Computed values

Ni2GeO4 (nickel germanate) (#227) (+1.5% biaxial strain in the (001) plane) was studied in r2SCAN, where its total magnetic moment per atom equals 0.57 Bohr magnetons per atom.
niobium tungsten molybdenum germanide (NbWMo2Ge8) (#47) was studied in PBE+rVV10L, where its E_f equals -0.17 eV/atom.
Within r2SCAN+rVV10, InS (indium monosulfide) (#187) (at 1.5 GPa) (remark: doubtful: it includes the strain energy of another functional's geometry) is found to have an enthalpy with the C2/m phase taken as zero of 23.92 meV/atom.
Within PBE, rocksalt germanium selenide is found to have a mean atomic volume of 22.7 A^3/atom. Experiment gives GeSe (Pnma) a volume of 22.57 Å³/atom (diffraction).
potassium lanthanum titanium oxide (KLaTi2O6) (#38) (+3.6% shear strain between [001] and [100]) was studied in HSE06, where its computed E_gap equals 3.55 eV.
Within GLLB-SC, CuPt-ordered GaAlAs2 (R3m) (at 1 GPa) is found to have a computed smallest valence-to-conduction band gap at the same k-point of 1.651 eV.
MoSSe (#187) (+0.5% uniaxial strain along [0001]) was studied in PBE+D3(BJ), where its lowest optical phonon frequency at Γ (imaginary shown as negative) equals 32.86 cm⁻¹.
copper zinc tin oxide (Cu2ZnSnO4) (#99) (at 3 GPa) was studied in r2SCAN+D3(BJ), where its cell parameter a equals 3.802 Å, its lattice constant c equals 7.147 Å, its D_calc equals 6.029 g/cm3, its mean nearest-neighbour distance equals 1.968 Å, its minimum distance from Cu to its nearest neighbors equals 1.925 Å and its longest center-to-vertex distance in the Cu coordination polyhedron equals 1.935 Å.
molybdenum rhenium selenide (MoReSe4) (#187) was studied in PET-OMat-S (machine-learned potential) (remark: doubtful: it includes the strain energy of another functional's geometry), where its E_f equals -0.39 eV/atom.
ordered LuTa0.5Nb0.5O4 (#71) (+2.4% uniaxial strain along [001], other dimensions held) was studied in PBEsol (remark: doubtful), where its CBM effective mass equals 0.99 mₑ.
potassium lanthanum oxide (KLaO2) (#166) was studied in PBEsol, where its mean atomic volume equals 18.2 A^3/atom. In experiments on KLaO2 (R-3m), the volume is 18.49 Å³/atom (diffraction).
Within PBE+U, calcium vanadium nickel oxide (Ca5V4NiO15) (#164) is found to have a mean atomic volume of 11.6 A^3/atom.